Within PBEsol, Al2In3P2As3 (Cm) (remark: doubtful) is found to have an orientationally averaged electronic relative permittivity εr,∞ of 11.39 and a static refractive index n(0) averaged over directions of 3.376.
Within PBEsol, Pt2PdCs2S4 (C2/m) (remark: doubtful) is found to have an orientationally averaged electronic relative permittivity εr,∞ of 6.399 and a static refractive index n(0) averaged over directions of 2.530.
GaAlAg2Te4 (I-4) was studied in PBE (remark: doubtful), where its orientationally averaged electronic relative permittivity εr,∞ equals 10.50.
zinc-blende BeSe (F-43m) was studied in PW91, where its orientationally averaged electronic relative permittivity εr,∞ equals 6.022, its static refractive index n(0) averaged over directions equals 2.454 and its optical anisotropy Δn (ne − no) equals 0.000. Measurements on it find an electronic permittivity of 6.1.
LaBa2PO6 (Fm-3m) was studied in PBEsol, where its orientationally averaged electronic relative permittivity εr,∞ equals 4.596, its static refractive index n(0) averaged over directions equals 2.144 and its optical anisotropy Δn (ne − no) equals 0.000.
TiO2 (titanium dioxide) (P6222) was studied in PBEsol, where its orientationally averaged electronic relative permittivity εr,∞ equals 3.663. Measurements on TiO2 (rutile, P42/mnm) find an electronic permittivity of 7 (single crystal, direction not clearly stated).
Within PBE, YAlO3 (yttrium orthoaluminate) (R-3c) is found to have an orientationally averaged electronic relative permittivity εr,∞ of 4.238, a static refractive index n(0) averaged over directions of 2.059 and an optical anisotropy Δn (ne − no) of -0.047. Measurements on YAlO3 (Pnma) find a refractive index of 1.95 and a size of the birefringence of 0.017 (single crystal, at 589 nm). Measurements on YAlO3 (orthorhombic distorted perovskite (Pbnm), Pnma) find an electronic permittivity of 3.625 (single crystal, along b, 300 K, spectroscopic ellipsometry).
SnZrSr2O6 (I4/m) was studied in PBE, where its orientationally averaged electronic relative permittivity εr,∞ equals 4.343.
half-Heusler lithium zinc phosphide was studied in LDA (remark: doubtful), where its orientationally averaged electronic relative permittivity εr,∞ equals 10.05 and its static refractive index n(0) averaged over directions equals 3.170.
Mg6P3BrCl2 (R32) was studied in PBEsol (remark: doubtful), where its orientationally averaged electronic relative permittivity εr,∞ equals 5.560 and its static refractive index n(0) averaged over directions equals 2.358.
Within PBEsol, GaInCu2O4 (P-3m1) (remark: doubtful) is found to have an orientationally averaged electronic relative permittivity εr,∞ of 5.712.
antifluorite Rb2Se (Fm-3m) was studied in PBE, where its orientationally averaged electronic relative permittivity εr,∞ equals 3.337, its static refractive index n(0) averaged over directions equals 1.827 and its optical anisotropy Δn (ne − no) equals 0.000.
Within PBE, Zn4SiGe3N8 (P1) is found to have an orientationally averaged electronic relative permittivity εr,∞ of 5.660 and a static refractive index n(0) averaged over directions of 2.379.
smithsonite (zinc carbonate) (R-3c) was studied in PBE+U, where its orientationally averaged electronic relative permittivity εr,∞ equals 3.386, its static refractive index n(0) averaged over directions equals 1.840 and its optical anisotropy Δn (ne − no) equals -0.248. Experimentally, it has a refractive index of 1.7 and a size of the birefringence of 0.23 (smithsonite, at 589 nm).
MoCrO6 (Pm) was studied in PBE+D3(BJ), where its orientationally averaged electronic relative permittivity εr,∞ equals 4.096 and its static refractive index n(0) averaged over directions equals 2.024.
BaCl2 (barium chloride) (Pnma) was studied in LDA, where its orientationally averaged electronic relative permittivity εr,∞ equals 3.525 and its static refractive index n(0) averaged over directions equals 1.877. Experiment gives it a refractive index of 1.736 (α).
InSc4N5 (R-3m) was studied in LDA (remark: doubtful), where its orientationally averaged electronic relative permittivity εr,∞ equals 10.86 and its static refractive index n(0) averaged over directions equals 3.295.
Within PBEsol, GaAl3H12 (R-3m) is found to have an orientationally averaged electronic relative permittivity εr,∞ of 4.112 and a static refractive index n(0) averaged over directions of 2.028.
Within PBEsol, Al3GaP2As2 (Pm) is found to have an orientationally averaged electronic relative permittivity εr,∞ of 9.626 and a static refractive index n(0) averaged over directions of 3.103.
CdHfO3 (cadmium hafnate) (R3c) was studied in PBEsol, where its orientationally averaged electronic relative permittivity εr,∞ equals 4.999, its static refractive index n(0) averaged over directions equals 2.236 and its optical anisotropy Δn (ne − no) equals -0.061.
B2PN (Cm) was studied in LDA (remark: doubtful), where its orientationally averaged electronic relative permittivity εr,∞ equals 8.177 and its static refractive index n(0) averaged over directions equals 2.860.
Within PBE, NbPb2ScO6 (Amm2) is found to have an orientationally averaged electronic relative permittivity εr,∞ of 5.999.
CdMg2ZnO4 (Amm2) was studied in PBEsol, where its orientationally averaged electronic relative permittivity εr,∞ equals 3.891 and its static refractive index n(0) averaged over directions equals 1.972.
Within PBEsol, InGa2P2As (Cm) (remark: doubtful) is found to have an orientationally averaged electronic relative permittivity εr,∞ of 12.19 and a static refractive index n(0) averaged over directions of 3.492.
Zn3MgF8 (Immm) was studied in PBEsol, where its orientationally averaged electronic relative permittivity εr,∞ equals 2.410 and its static refractive index n(0) averaged over directions equals 1.552.
Ge3N4 (germanium nitride) (I-43d) was studied in AM05, where its orientationally averaged electronic relative permittivity εr,∞ equals 5.830, its static refractive index n(0) averaged over directions equals 2.414 and its optical anisotropy Δn (ne − no) equals 0.000. In experiments on Ge3N4 (Fd-3m), the refractive index is 2.4 (Brillouin scattering combined with laser ultrasonics).
Within PBEsol, TiGeSi2N4O2 (P1) is found to have an orientationally averaged electronic relative permittivity εr,∞ of 4.257.
AgAlTe2 (silver aluminum telluride) (I-42d) was studied in PBE (remark: doubtful), where its orientationally averaged electronic relative permittivity εr,∞ equals 8.834.
Within r2SCAN, Be4SeS3 (P-43m) is found to have an orientationally averaged electronic relative permittivity εr,∞ of 5.106, a static refractive index n(0) averaged over directions of 2.260 and an optical anisotropy Δn (ne − no) of 0.000.
Within PBEsol, Ga3As2PO12 (C2) is found to have an orientationally averaged electronic relative permittivity εr,∞ of 3.017 and a static refractive index n(0) averaged over directions of 1.737.
GeO2 (germanium dioxide) (P63/mmc) was studied in PBEsol, where its orientationally averaged electronic relative permittivity εr,∞ equals 2.380. As measured, GeO2 (P42/mnm) has an electronic permittivity of 4.4 (along c).
chalcopyrite copper aluminum disulfide was studied in PBEsol, where its orientationally averaged electronic relative permittivity εr,∞ equals 6.826 and its static refractive index n(0) averaged over directions equals 2.613. As measured, CuAlS2 (I-42d) has a refractive index of 2.4 (chalcopyrite).